Simulation summary

compound  space group  method  ΔH_f [eV per atom]  experimental value
CePtGa3  I4mm  r2SCAN meta-GGA  -0.87  -
Zn₅CuSr₂  #63  r2SCAN meta-GGA  -0.17  -
Nb₆MnK₂Cl₁₈  #148  r²SCAN+U  -1.67  -
In₄Rh₂YLa  #38  r2SCAN meta-GGA  -0.74  -
PdZrSc₄  #123  r2SCAN meta-GGA  -0.26  -
ZnAgPdSr  #160  r2SCAN meta-GGA  -0.43  -
BaSi  Cmcm  r2SCAN meta-GGA  -0.53  formation enthalpy -100.2 kJ/mol (powder, Knudsen effusion vapour pressures)
FeTiSi  #38  r2SCAN meta-GGA  -0.65  -
VGdF₆  #225  r²SCAN+U  -3.74  -
RhBa₃N₃  #176  r2SCAN meta-GGA  -0.55  -
BaB₂S₄  #14  r2SCAN meta-GGA  -1.14  -
In₂YK₃O₆  #12  r2SCAN meta-GGA  -2.19  -
Ba₄PCl₅  #71  r²SCAN+rVV10  -2.56  -
C23H13NO2  P21/m  r²SCAN+rVV10  -0.03  -
SnAu₃Ca  #129  r2SCAN meta-GGA  -0.46  -
Pd₃AgF₉  #15  r2SCAN meta-GGA  -1.34  -
Al₂Fe₉Nb  #123  r2SCAN meta-GGA  -0.06  -
BaPt6Ga12  R-3m  r2SCAN meta-GGA  -0.64  -
Al₄Cr₂Hf  #139  r2SCAN meta-GGA  -0.27  -
Pd₆MgTe₂  #189  r2SCAN meta-GGA  -0.36  -
Fe2As3P  Pm  r2SCAN meta-GGA  -0.19  -
CrAs₃  #204  r2SCAN meta-GGA  -0.21  -
Co₄Y₃Si₄  #71  r2SCAN meta-GGA  -0.66  -
NpH₄I₅  #1  r²SCAN+rVV10  -0.48  -